Within r2SCAN+rVV10, the titanium tin oxide TiSn7O16 (No. 47) is found to have a magnetic moment of 0.00 Bohr magnetons per atom.
Cu5O10P2 (No. 2) was studied in DFT (r2SCAN), where its mean atomic volume equals 11.4 Å³ per atom. In the lab, Cu5O10P2 (P-1) shows a volume of 11.35 Å³/atom (diffraction).
the lithium nickel nitride LiNiN (No. 123) was studied in DFT (r2SCAN), where its highest magnetic moment on any atom equals 0.66 μ_B, its magnetization equals 0.00 T, its absolute DOS spin polarization at EF equals 0.00 % and its energy advantage of parallel spin alignment over the best alternative arrangement equals -13 meV per magnetic atom.
the bismuth copper molybdenum oxide BiCuMo2O8 (No. 12) was studied in r2SCAN+rVV10, where its E_f equals -1.78 eV/atom.